DFT results

Bi3 Ga2 In1 [P3m1] by PET-OMAD-S (machine-learned potential) (remark: without LO-TO splitting) → top zone-centre optical mode 170 1/cm
γ''-iron mononitride by PBEsol (remark: without LO-TO splitting) → top zone-centre optical mode 661 1/cm
C2 Si1 Ti1 [Pm] by PET-OMat-S (machine-learned potential) (remark: without LO-TO splitting) → top zone-centre optical mode 785 1/cm
CuInSe2 [P3m1] by PET-MAD-S 1.6 (machine-learned potential) (remark: without LO-TO splitting) → top zone-centre optical mode 235 1/cm [observed: CuInSe2 (I-42d): highest zone-centre phonon 212 cm⁻¹ (unpolarised far-infrared reflectivity)]
TiSi3O8 [Cmmm], on the lattice of GeSi3O8 by PBEsol (remark: without LO-TO splitting) → top zone-centre optical mode 939 1/cm
Na2Zr3Cl8 [R3m] by PET-MAD-S 1.6 (machine-learned potential) (remark: without LO-TO splitting) → top zone-centre optical mode 296 1/cm
rocksalt vanadium monohydride by r²SCAN (remark: without LO-TO splitting) → top zone-centre optical mode 1059 1/cm
rocksalt gallium(III) arsenide [Fm3̄m] by PET-MAD-S 1.6 (machine-learned potential) (remark: without LO-TO splitting) → top zone-centre optical mode 116 1/cm [observed: GaAs (F-43m): highest zone-centre phonon 267.5 cm⁻¹ (zone-centre TO phonon)]
Al5 As4 Sb1 [Cm] by MACE-MPA-0 (machine-learned potential) (remark: without LO-TO splitting) → top zone-centre optical mode 335 1/cm
Co2 Pt2 Si1 Sn3 [Pm] by PET-OMat-S (machine-learned potential) (remark: without LO-TO splitting) → top zone-centre optical mode 278 1/cm
Cu1 Mg1 Na1 Te2 [P4̄m2] by PBEsol (remark: without LO-TO splitting) → top zone-centre optical mode 288 1/cm
Cd1 Hg1 Te2 [P4̄m2], -1% equibiaxial strain in (100) by Stillinger-Weber (force field) (remark: without LO-TO splitting) → top zone-centre optical mode 196 1/cm
Al6P5As [P3m1] by GFN1-xTB (tight binding) (remark: without LO-TO splitting) → top zone-centre optical mode 428 1/cm
Ge1 S1 Se1, 2D form by PBEsol (remark: without LO-TO splitting) → top zone-centre optical mode 363 1/cm
lead monoxide (PbO) [P4/nmm], constrained to the SnO lattice by PBE+D3(BJ) (remark: without LO-TO splitting) → top zone-centre optical mode 481 1/cm
Hf3 Si4 Zr1 [Pm] by PET-OMAD-S (machine-learned potential) (remark: without LO-TO splitting) → top zone-centre optical mode 397 1/cm
PZT 50/50 (Pb₂ZrTiO₆) [Pmm2] by MACE-MPA-0 (machine-learned potential) (remark: doubtful: it relaxed to a cell whose proportions differ from the given one's by over 8%; without LO-TO splitting) → top zone-centre optical mode 739 1/cm
chalcopyrite copper gallium selenide, [001] axis strained uniaxially by +1% by PET-OMAD-S+D3(BJ) (machine-learned potential) (remark: without LO-TO splitting) → top zone-centre optical mode 253 1/cm [observed: unstrained CuGaSe2 (I-42d): highest zone-centre phonon 257 cm⁻¹ (polarised infrared reflectivity)]
SnHgSeTe [R3m] by rVV10 (remark: without LO-TO splitting) → top zone-centre optical mode 116 1/cm
CsGeI3 [R3m] by PBEsol (remark: without LO-TO splitting) → top zone-centre optical mode 130 1/cm
bismuth oxyselenide (Bi₂O₂Se) [I4/mmm] by PBE+D3(BJ) (remark: without LO-TO splitting) → top zone-centre optical mode 442 1/cm
Bi3 Sb1 Y4 [Pm3̄m] by MACE-MPA-0 (machine-learned potential) (remark: without LO-TO splitting) → top zone-centre optical mode 148 1/cm
Ca2 Nb1 O6 Sn1 [Pmm2] by SevenNet-l3i5 (machine-learned potential) (remark: without LO-TO splitting) → top zone-centre optical mode 629 1/cm
Na9 Pb4 [Cmcm] by PET-OMat-S (machine-learned potential) (remark: without LO-TO splitting) → top zone-centre optical mode 166 1/cm
Ge2 O6 Ti1 Zr1 [P4/mmm] by SevenNet-l3i5 (machine-learned potential) (remark: without LO-TO splitting) → top zone-centre optical mode 882 1/cm
Hg2 S1 Se1 [P3m1], constrained to the Cd₂SSe lattice by PBEsol (remark: without LO-TO splitting) → top zone-centre optical mode 255 1/cm
Al3 Pt1 Rh2 [Cmmm] by PET-OMAD-S (machine-learned potential) (remark: without LO-TO splitting) → top zone-centre optical mode 333 1/cm
Pb4 S1 Se1 Te2 [Pmm2] by PET-MAD-S 1.6 (machine-learned potential) (remark: without LO-TO splitting) → top zone-centre optical mode 163 1/cm
BP [P-6m2] by LDA (remark: without LO-TO splitting) → top zone-centre optical mode 996 1/cm [observed: BP (zinc blende, F-43m): highest zone-centre phonon 794 cm⁻¹ (300 K, Raman scattering)]
Ge1 Pd3 Pt3 Si2 [P6̄] by MACE-MPA-0 (machine-learned potential) (remark: without LO-TO splitting) → top zone-centre optical mode 335 1/cm
carbon (C), 2D form, in-plane strain: +1.2%, biaxial by SevenNet-0 (machine-learned potential) (remark: without LO-TO splitting) → top zone-centre optical mode 1330 1/cm
HfMo [Pm-3m] by PBEsol (remark: without LO-TO splitting) → top zone-centre optical mode 179 1/cm